When hexagonal NW3 (space group P6_322) (at 12 GPa) is calculated with vdW-DF3-opt2, the density of electronic states g(E) within roughly 0.2 eV on either side of the Fermi level is 0.530 states/eV per atom.
When orthorhombic Ag3La2Pd (space group Pmm2) is calculated with BEEF-vdW, the density of electronic states g(E) within roughly 0.2 eV on either side of the Fermi level is 0.819 states/eV per atom.
We ran GGA-PBEsol on cubic strontium (space group Im-3m) and found that its density of electronic states g(E) within roughly 0.2 eV on either side of the Fermi level is 1.140 states/eV per atom and its average v_F is 2.863 10⁵ m/s.
When Fe3CoSi4 (space group R3) (+2.4% biaxial strain in the (0001) plane) is calculated with GGA-PBEsol, the density of electronic states g(E) within roughly 0.2 eV on either side of the Fermi level is 0.758 states/eV per atom, the spin polarization around the Fermi energy is -17.74 %, the maximum local spin moment is 0.843 Bohr magnetons, the E_strain is 15.98 meV/atom and the direction-averaged in-plane stress σ_ip (positive for tension) is 9.574 GPa.
We ran r²SCAN on monoclinic gallium antimonide (space group P2/m) (on the lattice of GaBi) and found that its density of electronic states g(E) within roughly 0.2 eV on either side of the Fermi level is 0.467 states/eV per atom and its average v_F is 9.727 10⁵ m/s.
When tetragonal CdSe5Sn4 (space group I4/mmm) is calculated with WC, the density of electronic states g(E) within roughly 0.2 eV on either side of the Fermi level is 0.090 states/eV per atom.
When rhombohedral antimony telluride (space group R-3m) is calculated with SCAN (remark: doubtful), the density of electronic states g(E) within roughly 0.2 eV on either side of the Fermi level is 0.267 states/eV per atom.
When tetragonal CuInSb (space group I4mm) (on the lattice of AgInSb) is calculated with MS-B86bl, the density of electronic states g(E) within roughly 0.2 eV on either side of the Fermi level is 0.452 states/eV per atom.
We ran r²SCAN on hexagonal Lu3O (space group P6_3/mcm) (on the lattice of Sc3O) and found that its density of electronic states g(E) within roughly 0.2 eV on either side of the Fermi level is 0.769 states/eV per atom, its isotropic shear modulus μ (Hill approximation) is 66.41 GPa, its aggregate Young's modulus Y (VRH) is 169.5 GPa, its elastic stiffness coefficient c11 is 218.0 GPa, its elastic stiffness coefficient c12 is 97.26 GPa and its elastic stiffness coefficient c13 is 73.08 GPa.
We ran GGA-PBEsol on orthorhombic C4OZr5 (space group Immm) and found that its density of electronic states g(E) within roughly 0.2 eV on either side of the Fermi level is 0.214 states/eV per atom, its isotropic shear modulus μ (Hill approximation) is 166.1 GPa, its aggregate Young's modulus Y (VRH) is 401.6 GPa, its Poisson's ratio ν_H in the Hill approximation is 0.209, its longitudinal wave speed c_L in a polycrystal is 8.114 km/s and its isotropic aggregate V_S is 4.919 km/s.
When NbSnPtS6 (space group P3m1) is calculated with LAK, the density of electronic states g(E) within roughly 0.2 eV on either side of the Fermi level is 0.260 states/eV per atom.
When hexagonal ordered BaCuP0.5As0.5 (space group P-6m2) (+3% biaxial strain in the (10-10) plane) is calculated with rSCAN, the density of electronic states g(E) within roughly 0.2 eV on either side of the Fermi level is 0.136 states/eV per atom.
We ran HSEsol on tetragonal AsCuFSr (space group P4/nmm) and found that its density of electronic states g(E) within roughly 0.2 eV on either side of the Fermi level is 0.292 states/eV per atom.
We ran r²SCAN on orthorhombic ordered Hf0.25Ti0.75Ge (space group Pmmm) (+2.25% shear strain between [100] and [010]) and found that its density of electronic states g(E) within roughly 0.2 eV on either side of the Fermi level is 0.432 states/eV per atom, its E_strain is 0.680 meV/atom and its shearing stress (τ) is 0.629 GPa.
We ran rVV10 on TiNi6Ga (space group P4/mmm) (+5.4% shear strain between [100] and [001]) and found that its density of electronic states g(E) within roughly 0.2 eV on either side of the Fermi level is 0.768 states/eV per atom.
We ran r²SCAN+D3(BJ) on VPt2SSe5 (space group Cm) and found that its density of electronic states g(E) within roughly 0.2 eV on either side of the Fermi level is 0.168 states/eV per atom, its spin polarization around the Fermi energy is 65.65 % and its maximum local spin moment is 1.379 Bohr magnetons.
When monoclinic C4Ta2WZr (space group C2/m) is calculated with HISS, the density of electronic states g(E) within roughly 0.2 eV on either side of the Fermi level is 0.274 states/eV per atom.
When trigonal Ag2Al4CuPt (space group P3m1) is calculated with DFT-LDA, the density of electronic states g(E) within roughly 0.2 eV on either side of the Fermi level is 0.183 states/eV per atom.
We ran rVV10 on tetragonal Br2I4NbRb2 (space group I4/mmm) and found that its density of electronic states g(E) within roughly 0.2 eV on either side of the Fermi level is 1.019 states/eV per atom.
When Y4Si5Ge (space group C2/m) (+0.5% uniaxial strain along [001]) is calculated with GGA-PBEsol, the density of electronic states g(E) within roughly 0.2 eV on either side of the Fermi level is 0.270 states/eV per atom, the E_strain is 0.214 meV/atom and the uniaxial stress (tension positive) is 0.668 GPa.
We ran GGA-PBEsol on Pt2In (space group P63/mmc) (at 15 GPa) and found that its density of electronic states g(E) within roughly 0.2 eV on either side of the Fermi level is 0.293 states/eV per atom.
We ran GGA-PBEsol on tetragonal ScSeY (space group P4/nmm) (-1.6% biaxial strain in the (001) plane) and found that its density of electronic states g(E) within roughly 0.2 eV on either side of the Fermi level is 0.773 states/eV per atom, its E_strain is 6.263 meV/atom and its direction-averaged in-plane stress σ_ip (positive for tension) is -3.027 GPa.
We ran HISS on rhombohedral Mo2W5 (space group R-3m) and found that its density of electronic states g(E) within roughly 0.2 eV on either side of the Fermi level is 0.315 states/eV per atom.
When URhSn (space group P-62m) is calculated with DFT-LDA, the density of electronic states g(E) within roughly 0.2 eV on either side of the Fermi level is 2.056 states/eV per atom, the spin polarization around the Fermi energy is 87.92 % and the maximum local spin moment is 1.855 Bohr magnetons. In the lab, it shows an ordered moment of 2.1 μB (for U, neutron scattering).